DFT results

Lu1 Pd1 Sn1 (space group P-62m, no. 189) by r2SCAN → atomic volume 20.8 Å³ per atom
Co2 Nb1 Sb2 Sc1 (space group P-4m2, no. 115) by PBE → atomic volume 18.1 Å³ per atom
Ga1 In1 Te4 Zn1 (space group I-4, no. 82) by HSE06 → atomic volume 32.5 Å³ per atom
BaPt2Ag3 (space group P6/mmm) by r2SCAN → atomic volume 21.1 Å³ per atom
Eu1 In2 Ni1 (space group Cmcm, no. 63) by PBE → atomic volume 22.6 Å³ per atom [measured: volume = 22.41 Å³/atom (diffraction)]
Ag2 Na1 Ta1 Te4 (space group I-42m, no. 121) by r²SCAN+rVV10 → atomic volume 30.3 Å³ per atom
Cd2 Mg3 Ru2 Sc5 (space group F-43m, no. 216), spin polarization neglected by r2SCAN → atomic volume 21.3 Å³ per atom
Co1 Ni2 Si1 (space group F-43m, no. 216) by r2SCAN → atomic volume 10.6 Å³ per atom
Cd1 Cl4 Cu2 (space group I-4, no. 82) by r²SCAN+rVV10 → atomic volume 22.4 Å³ per atom
F6 Mn1 Pt1 (space group R-3, no. 148) by r²SCAN+U → atomic volume 13.2 Å³ per atom [measured: volume = 13.30 Å³/atom (diffraction)]
KBaIrP2 (space group Cmcm) by PBE → atomic volume 26.0 Å³ per atom
MgCd2S3 (space group Imm2) by r²SCAN+rVV10 → atomic volume 24.1 Å³ per atom
F6 K2 Ni1 Pd1 (space group P4/mmm, no. 123) by HSE06 → atomic volume 14.5 Å³ per atom
Nb1 S1 W1 (space group P4/nmm, no. 129) by r²SCAN+rVV10 → atomic volume 16.4 Å³ per atom
hexagonal WC by r²SCAN+rVV10 → atomic volume 10.4 Å³ per atom [measured: volume = 10.38 Å³/atom (diffraction)]
PdS2Cl6 (space group P-1) by r²SCAN+rVV10 → atomic volume 24.9 Å³ per atom